Calculated properties

rev-vdW-DF2 gives rock-salt NSc (No. 225) a Poisson's ratio (Voigt–Reuss–Hill average) of 0.187, a longitudinal wave velocity of the polycrystalline aggregate of 9.945 km s⁻¹, a transverse acoustic velocity vT in polycrystalline form of 6.170 km s⁻¹ and a Debye temperature (elastic) of 901.5 K. Experimentally, NSc (Fm-3m) has a Debye temperature of 721 K. DFT-PBE predicts that cubic O3SrTi (No. 221) (at the lattice parameters of SrHfO3) has a Poisson's ratio (Voigt–Reuss–Hill average) of 0.169, a longitudinal wave velocity of the polycrystalline aggregate of 6.251 km s⁻¹, a transverse acoustic velocity vT in polycrystalline form of 3.944 km s⁻¹ and a Debye temperature (elastic) of 531.5 K. Experimentally, O3SrTi (Pm-3m) has a Debye temperature of 515 K (from heat capacity below 9 K, on a single crystal). Experimentally, unstrained O3SrTi (Pm-3m) has a Poisson's ratio of 0.236. Experimentally, unstrained O3SrTi (perovskite, Pm-3m) has a longitudinal speed of sound of 8.029 km/s (298 K, Hill average of single-crystal elastic constants, ultrasonic pulse) and a transverse speed of sound of 4.778 km/s (298 K, Hill average of single-crystal elastic constants, ultrasonic pulse).